At the HSE06@PBE level, TaLa<sub>3</sub>O<sub>7</sub> (Cmmm, No. 65) (under biaxial strain of +1% in the (001) plane) shows a calculated electronic band gap of 5.28 eV. Measurements on unstrained TaLa3O7 (orthorhombic weberite, Cmcm) find a band gap of 4.6 eV.
At the PET-OMat-S (machine-learned potential) level, Cs<sub>4</sub>Ge<sub>3</sub>S<sub>3</sub> (Fmm2, No. 42) shows a lowest Γ-point phonon frequency excluding acoustic modes (imaginary reported as negative) of -112.7 cm^-1.
According to GLLB-SC, NbY<sub>3</sub>O<sub>7</sub> (Cmmm, No. 65) has a directionally averaged hole effective mass (harmonic mean) of 1.658 m_0.
According to DFT (r2SCAN), BaLaNi2O6 (P4/mmm) has a volume per atom of 11.4 A^3/atom.
At the PBE+D3(BJ) level, LiAu2SbI6 (P4/m) shows a volume per atom of 34.1 A^3/atom.
At the MACE-MPA-0 (machine-learned potential) level, VTiHf<sub>2</sub>N<sub>4</sub> (P2/m, No. 10) shows a B<sub>0</sub> of 233 GPa.
At the PET-OMAD-S (machine-learned potential) level, MoWSi<sub>4</sub> (P2, No. 3) (under biaxial strain of -1.6% in the (001) plane) shows a volume per atom of 13.0 A^3/atom.
According to DFT (r2SCAN), Hf<sub>2</sub>ZrSiO<sub>8</sub> (Pm, No. 6) has a density of 7.361 g/cm3, a mean nearest-neighbour distance of 1.949 Å, an a of 4.654 Å, a cell length b of 3.124 Å, a length of lattice vector c of 9.380 Å and a cell angle beta (conventional cell) of 91.53 deg.
According to DFT (PBE), Ni<sub>2</sub>Lu<sub>3</sub>Ge<sub>3</sub> (Cmcm, No. 63) has a net magnetic moment μ of 0.00 μB/atom.
At the DFT (r2SCAN) level, silica (SiO<sub>2</sub>) (C2/c, No. 15) ([100] axis strained uniaxially by -0.75%) shows a distance from oxygen to the furthest atom in its first coordination sphere of 1.617 Å.
At the vdW-DF-C09 level, BiLiBr<sub>4</sub> (R-3m, No. 166) (remark: without LO-TO splitting) shows a highest-frequency Γ mode without LO–TO splitting of 232 cm^-1.
According to r²SCAN+D3(BJ)-ATM, alpha-SnO (P4/nmm) (started as Cmce) has a volume per atom of 17.4 A^3/atom. In experiments on it, the volume is 17.46 Å³/atom (diffraction).
At the PET-OMat-S (machine-learned potential) level, cerium (Ce) (Im-3m, No. 229) shows a volume per atom of 29.9 A^3/atom. Experiment gives Ce (Fm-3m) a volume of 34.37 Å³/atom (diffraction).
At the HSE06@PBE level, Li<sub>2</sub>GeWO<sub>6</sub> (R-3, No. 148) shows a calculated electronic band gap of 4.27 eV.
At the MACE-MPA-0 (machine-learned potential) level, In3GaAl2N6 (Cm) (-2.4% biaxial strain in the (001) plane) shows a volume per atom of 12.9 A^3/atom.
At the r²SCAN+D3(BJ) level, antifluorite lithium telluride (Fm-3m, No. 225) (0.5 GPa) shows a directionally averaged hole effective mass (harmonic mean) of 0.483 m_0.